C18H15AgN4O4 (P-1): theory against experiment

### Volume
| source | value | notes |
|---|---|---|
| r2SCAN+rVV10 | 9.55 Å³/atom | calculated |
| experiment | 10.20 Å³/atom | 294 K, diffraction |